perovskite RuYO3 | WC | density of states within about 0.4 eV of the Fermi level 0.625 states/eV per atom | spin polarisation near the Fermi level -24.73 % | largest spin moment on one atom 0.564 μB; vs expt.: ordered moment = 0.33 μB (for Ru, 1.7 K, neutron powder diffraction)
AlPt4Ti5 in P4/mmm | r²SCAN+rVV10 | formation energy -0.81 eV per atom
Nb3W2Ta3 in Imm2 | GGA-PBEsol | formation energy -0.03 eV per atom
InAlGa4N6 in Cmmm, +1.6% axial strain in the [001] direction | HSE | volume 9.8 Å³ per atom
NpSb in P4/mmm | GGA-PBEsol | elastic constant C12 79.23 GPa | elastic constant C13 57.32 GPa | elastic constant C33 124.8 GPa | elastic constant C44 29.65 GPa | largest spin moment on one atom 4.101 μB | Poisson's ratio (Hill average) 0.313; vs expt.: NpSb (Fm-3m): ordered moment = 2.5 μB (for Np, 4.2 K)
La4IrRh3Au2 in Cm, +2.25% uniaxial strain along [100] | HSE | density of states within about 0.2 eV of the Fermi level 0.428 states/eV per atom | energy relative to the unstrained cell 2.374 meV/atom | uniaxial stress, positive in tension 1.396 GPa
TaGa2SbO8 in Cmmm, at 9 GPa | r²SCAN | volume 10.5 Å³ per atom
Pd6ScSi2 in P-62m | r²SCAN | elastic constant C33 161.9 GPa | elastic constant C44 62.32 GPa | Poisson's ratio (Hill average) 0.394 | longitudinal speed of sound in a polycrystal 4.763 km/s | transverse speed of sound in a polycrystal 1.991 km/s | elastic Debye temperature 272.6 K
WAlO4 in C2/m, +2% biaxial strain in the (100) plane | r²SCAN | energy relative to the unstrained cell 10.18 meV/atom | mean in-plane stress, positive in tension 8.388 GPa
NaAuO2 in Cmcm | GGA-PBEsol | electron effective mass 0.73 electron masses
Ga2Zn3CdAg2S8 in P1 | HSE | lattice constant a 6.438 Å | lattice constant b 6.712 Å | lattice constant c 7.952 Å | density 4.447 g/cm³ | mean distance to the nearest neighbour 2.342 Å | shortest distance from Ag to its first shell of neighbours 2.532 Å
Al6ScBN8 in P3m1 | GGA-PBEsol | bulk modulus 198 GPa
CoLiCl3 in Cmc2_1 | r²SCAN+D3(BJ) | formation energy -1.46 eV per atom
Ge2Ga2S5 in P-3m1 | rev-vdW-DF2 | volume 19.3 Å³ per atom
CaO in Pm-3m, at 4 GPa | rSCAN | electron effective mass 0.60 electron masses; vs expt.: CaO (phase not stated) at ambient pressure: electron mass = 0.68 m_e (700 to 800 K, polaron, Hall mobility)
Al3Ni2Ru4Ti3 in P-3m1, ordering with P-3m1 symmetry, 33% of pairs unlike | PBEsol+SOC | magnetic moment 0.05 μB per atom